Computed values

Calculations on Zr$_{3}$HfSe$_{8}$ [P-43m, no. 215] with PBEsol yield a ΔH$_{f}$ of -1.1 eV per atom. With PBEsol, we obtain for RuO$_{2}$ [Fm-3m, no. 225] a ΔH$_{f}$ of -1.0 eV per atom. Measurements on RuO2 (P42/mnm) find a formation enthalpy of -313.5 kJ/mol (298.15 K, solid-electrolyte emf with measured heat capacities).